Computed values

Task: estimate the r2SCAN result for InRaO3 (Pm-3m).
Answer: theoretical energy gap 0.00 eV

Q: What does G0W0 with spin-orbit coupling give for defect pyrochlore TaTlO3?
A: The theoretical energy gap is 1.39 eV.

Task: estimate the HSE06 result for Li3ScTi4Co2Ni3Ge5 (P1).
Answer: theoretical energy gap 1.18 eV

Task: estimate the r2SCAN+rVV10 result for Ta4GeC3 (P63/mmc).
Answer: theoretical energy gap 0.00 eV

Task: estimate the r2SCAN result for AlSb7O19 (C2).
Answer: theoretical energy gap 1.57 eV

Task: estimate the HSE06 result for Ag3LiSi2O6 (P21).
Answer: theoretical energy gap 2.27 eV

Task: estimate the DD-r2SCANH result for SiB4O8 (I-4).
Answer: theoretical energy gap 10.19 eV

Measurements on NaInO2 (R-3m) find a band gap of 3.9 eV (rhombohedral delafossite, powder, diffuse reflectance spectroscopy).
Task: estimate the r2SCAN+rVV10 result for sodium indate (R-3m).
Answer: theoretical energy gap 2.72 eV